Calculated properties

We ran r2SCAN meta-GGA on Ba2MnO4 (I4/mmm, no. 139) and found that its bulk modulus K is 109 GPa.
We ran r2SCAN meta-GGA on tristrontium aluminate (Sr3Al2O6) (I4/mmm, no. 139) and found that its bulk modulus K is 134 GPa.
We ran r²SCAN+rVV10 on In2TeSe4 (I4/m, no. 87) and found that its heat of formation is -0.5 eV atom⁻¹.
We ran HSE06 hybrid DFT on LuMoO4 (P2/c, no. 13) and found that its calculated minimum direct energy gap is 1.81 eV.
When InGaBr3 (P21/c, no. 14) is calculated with a search for surface states (r²SCAN+rVV10) (remark: may differ on a face or cut of like energy), the calculated intrusion of empty surface bands into the bulk gap is 0.05 eV, the calculated band gap narrowing due to occupied surface states is 0.00 eV and the calculated part of the energy gap Eg taken up by surface states is 0.05 eV.
We ran r2SCAN meta-GGA on Ca4AuCd3 (P4/mmm, no. 123) and found that its shear modulus μ is 20 GPa and its elastic modulus is 52 GPa.
When LiIn2AsTe2 (I-4m2, no. 119) (spin-unpolarized) is calculated with r2SCAN meta-GGA, the volume per atom is 31 Å^3/atom.
When Fe8PdGa7Te8O48 (C2, no. 5) is calculated with HSE06 hybrid DFT, the calculated electronic band gap is 1.9 eV.
We ran r2SCAN meta-GGA on Y4Te2Se (R-3m) (remark: the magnetic order is undecided) and found that its net magnetization is 0.2 μ_B/atom.
When rhombohedral bismuth selenide is calculated with r2SCAN meta-GGA, the bulk modulus K is 23 GPa. As measured, Bi2Se3 (R-3m) has a bulk modulus of 53 GPa (rhombohedral tetradymite, 300 K, high-pressure powder XRD).
When a (311)-oriented surface of Ag5Au5Zn2 (C2/m, no. 12) is calculated with RPBE, the non-dissociative O2 adsorption energy with the RPBE functional is -0.31 eV.
We ran DD-RSH-CAM with spin-orbit coupling on chalcopyrite silver aluminum sulfide (I-42d, no. 122) and found that its calculated electronic band gap is 3.9 eV. Experimentally, AgAlS2 (I-42d) has a band gap of 3.13 eV (single crystal, room-temperature gap).
We ran r2SCAN meta-GGA on CsDySe2 (R-3m, no. 166) and found that its volume per atom is 32 Å^3/atom.
We ran r²SCAN+rVV10 on a (100)-oriented surface of La3CuSi2 (Pnma, no. 62) and found that its electron work function is 3.0 eV.
We ran r2SCAN meta-GGA on cotunnite hafnium oxide and found that its crystal density is 11.76 g/cc, its decomposition energy (negative if stable) is 116 meV atom⁻¹ and its cohesive energy of the solid is 7.70 eV atom⁻¹. In experiments on HfO2 (phase not stated), the density is 10.108 g/cm³ (X-ray diffraction) and the cohesive energy is 7.98 eV per atom (atomization enthalpy at 298 K, from measured heats, thermochemical cycle).
We ran r2SCAN meta-GGA on CuTaO3 (R-3c, no. 167) and found that its heat of formation is -2.2 eV atom⁻¹.
When a He_i center in TaV5C4 (C2/m, no. 12) is calculated with r2SCAN meta-GGA, the binding energy of a single interstitial He atom is -2.95 eV, the relaxation volume of one He interstitial is 4.3 Å³ and the difference in total cell magnetic moment (with minus without one interstitial He atom) is 0.00 μB.
When a (001)-oriented surface of beta-bismuth tantalate is calculated with band alignment in G0W0 (on r²SCAN's bands) (remark: about 0.4 eV more on a face of like energy), the minimum carrier injection barrier from CdTe in G0W0 is 0.83 eV.
When the (211) surface of Cu3TiSe4 (P-43m) is calculated with r2SCAN meta-GGA, the surface energy is 0.5 J/m^2.
When La4Ti9Si4O30 (C2/m, no. 12) is calculated with r2SCAN meta-GGA, the net magnetization is 0.0 μ_B/atom.
We ran HSE06 hybrid DFT on K2AgBiCl6 (Fm-3m) and found that its calculated minimum direct energy gap is 3.83 eV.
When VSe2I2 (C2/m, no. 12) is calculated with r2SCAN meta-GGA, the largest atomic magnetic moment is 1.34 μB, the magnetisation μ0M is 0.00 T and the energy advantage of parallel spin alignment over the best alternative arrangement is -35 meV per magnetic atom.
When a (010)-oriented surface of Sc2GaTe (Cmcm, no. 63) is calculated with r2SCAN meta-GGA, the surface energy is 0.2 J/m^2.
We ran r2SCAN meta-GGA on a (1-11)-oriented surface of Ba8Sr7Bi8In8TiO48 (P1, no. 1) and found that its surface energy is 0.9 J/m^2.